Calculated properties

V₃TiLi₄O₁₀ (P-4m2, no. 115) by PBE+U => atomic volume 11 A^3/atom
Al₂AsSb (Pmn2₁, no. 31) by PBEsol => atomic volume 26 A^3/atom
PbTe (P6₃/mmc, no. 194) by PBEsol => atomic volume 41 A^3/atom; vs measured: PbTe (Fm-3m): volume 33.61 Å³/atom (298 K, diffraction)
Al₂CoTa₃C (Fd-3m, no. 227) by PBE => atomic volume 14 A^3/atom
Mo₂WSi₆ (C222, no. 21), -1% uniaxial strain along [100] by PBEsol => atomic volume 13 A^3/atom
TiPbO₃ (R3m, no. 160) by PBEsol => atomic volume 12 A^3/atom; vs measured: TiPbO3 (P4mm): volume 12.68 Å³/atom (298 K, diffraction)
NbHf₄ (P-3m1, no. 164) by PET-OMat-S (machine-learned potential) => atomic volume 22 A^3/atom
AgW (Cmmm, no. 65) by SevenNet-l3i5 (machine-learned potential) => atomic volume 16 A^3/atom
TiZr₆GeO₁₆ (C2, no. 5) by rigid-ion Morse (force field) => atomic volume 11 A^3/atom
AlTh₂ (I4/mcm, no. 140) by r²SCAN => atomic volume 28 A^3/atom
NbTa₂CN₂ (Pm, no. 6) by rVV10 => atomic volume 12 A^3/atom
Co₂C (Pnnm, no. 58), +1.2% biaxial strain in the (001) plane by PBE => atomic volume 9 A^3/atom; vs measured: unstrained Co2C (Pnnm): volume 9.38 Å³/atom (diffraction)
GeS₂-II by r2SCAN+D3(BJ) => atomic volume 23 A^3/atom; vs measured: volume 22.88 Å³/atom (diffraction)
SnRuSr₂O₆ (P4/mbm, no. 127) by PBEsol => atomic volume 13 A^3/atom
Sn2CGe (P-4m2), at 4 GPa by PET-OMat-S (machine-learned potential) => atomic volume 22 A^3/atom
SbAlP2 (R3m) by SCAN => atomic volume 26 A^3/atom
CuKO (F-43m, no. 216) by PW91 => atomic volume 17 A^3/atom; vs measured: CuKO (I-4m2): volume 19.82 Å³/atom (diffraction)
CuCaOSe (Cmcm, no. 63) by WC => atomic volume 16 A^3/atom
HgBaO₂ (P3₁21, no. 152) by PBEsol => atomic volume 20 A^3/atom; vs measured: HgBaO2 (P6322): volume 20.59 Å³/atom (diffraction)
NiPtSi₂ (Pmn2₁, no. 31) by MACE-MPA-0 (machine-learned potential) => atomic volume 14 A^3/atom
Ge₅Si₂C₃ (Cm, no. 8), at 12 GPa by PBEsol => atomic volume 13 A^3/atom
ZnSiN₂ (R3m, no. 160), at 3 GPa by PBE+D3(BJ) => atomic volume 10 A^3/atom
NiMgPCl (I-4m2, no. 119) by RPBE => atomic volume 18 A^3/atom
Sn₂Ge₃Si₃ (Cm, no. 8) by MACE-MPA-0 (machine-learned potential) => atomic volume 25 A^3/atom
V₃Ba₄NaO₁₂ (Im-3m, no. 229) by PBE+U => atomic volume 13 A^3/atom
Si5C3 (Pm), +1% uniaxial strain along [100] by PBEsol => atomic volume 13 A^3/atom
CuRh (P-6m2, no. 187), +2% biaxial strain in the (0001) plane by SCAN => atomic volume 13 A^3/atom
vacancy-ordered double perovskite Cs2SnCl6 (Fm-3m), at 2 GPa by r²SCAN => atomic volume 29 A^3/atom; vs measured: Cs2SnCl6 (Fm-3m) at ambient pressure: volume 30.97 Å³/atom (diffraction)
PdNiAs (P-62m, no. 189) by SevenNet-0 (machine-learned potential) => atomic volume 14 A^3/atom
211 MAX phase AlNb₂C by PET-OMat-S (machine-learned potential) => atomic volume 15 A^3/atom
In4As3P (P-43m) by MACE-MPA-0 (machine-learned potential) => atomic volume 29 A^3/atom
WCrGe2Si2 (Amm2) by r²SCAN => atomic volume 14 A^3/atom